* Bi<sub>2</sub>MoO<sub>6</sub> (No. 41), substitutional germanium impurity at the bismuth site (Ge<sub>Bi</sub>): the study of a defect in HSE06 (with r²SCAN's lattice and size correction) E<sub>C</sub> − E<sub>D</sub> (HSE06) 0.98 eV, HSE06 defect acceptor level above the VBM 2.41 eV, deepest defect level from the nearest band edge (HSE06) 0.98 eV
* BaHfN<sub>2</sub> (No. 129): the study of doping limits (r²SCAN, against HSE06's band edges) n-type pinning energy below the CBM -0.83 eV, p-type dopability limit above the valence band edge 0.33 eV, larger of the n-type and p-type doping limits 0.33 eV
* Ba<sub>16</sub>Zr<sub>3</sub>Ti<sub>12</sub>RuO<sub>48</sub> (No. 1): HSEsol (remark: the magnetic order is undecided) largest site-resolved magnetic moment 1.08 μ_B, spontaneous magnetization 0.02 T
* Ba<sub>12</sub>PtAu<sub>6</sub> (No. 204): r2SCAN magnetic moment 0.00 Bohr magnetons per atom
* Nd<sub>3</sub>Ru<sub>2</sub>B<sub>2</sub>N<sub>3</sub> (No. 139), neutral nitrogen vacancy defect (Vac<sub>N</sub>), in the nitrogen-rich limit: r2SCAN energy of formation 2.89 eV
* Ta<sub>4</sub>C<sub>2</sub>N (No. 166): r2SCAN magnetic moment 0.00 Bohr magnetons per atom
* Be<sub>15</sub>MoO<sub>16</sub> (No. 121): r2SCAN computed VBM–CBM gap 0.67 eV
* CuP<sub>2</sub> (No. 14), non-spin-polarized: r2SCAN V/N 16.0 Å^3/atom; vs expt.: CuP2 (P21/c): volume 16.14 Å³/atom (diffraction)
* Pb<sub>9</sub>TiO<sub>11</sub> (No. 75): r²SCAN+rVV10 ρ<sub>calc</sub> 9.11 g/cm3, energy above the convex hull of competing phases 64 meV atom⁻¹, cohesion energy 4.58 eV atom⁻¹
* Si2ON2 (Cmc21), interstitial Co: the study of a defect (r²SCAN, against HSE06's band edges) formation energy of the defect with the Fermi level at mid-gap, under growth conditions that favour it 3.22 eV, midgap interstitial formation energy E<sub>form</sub> relative to the elemental phase 3.22 eV
* CuNi<sub>2</sub>O<sub>4</sub>(100) surface (No. 227): r2SCAN DFT-r2SCAN adsorption energy of atomic fluorine 0.225 eV
* Cu<sub>2</sub>InSe<sub>3</sub> (No. 9): r²SCAN+rVV10 incompressibility 69 GPa
* Hg<sub>2</sub>CdSe<sub>3</sub> (No. 9): HSE06 computed smallest valence-to-conduction band separation at the same k-point 0.38 eV
* RbAg<sub>3</sub>Ge<sub>2</sub> (No. 59): r2SCAN magnetic moment 0.00 Bohr magnetons per atom
* Nb<sub>15</sub>CoB<sub>16</sub> (No. 35), Co as a dilute alloying solute: r2SCAN (remark: with the Co on B) enthalpy of solution of the dopant 1.18 eV, dopant solution energy at the solubility limit 1.28 eV, change in supercell volume induced by a single dopant atom 6.9 Å^3, vacancy–solute binding energy E<sub>b</sub> 0.24 eV
* Mg14ZnAl (P-6m2): r2SCAN V/N 21.4 Å^3/atom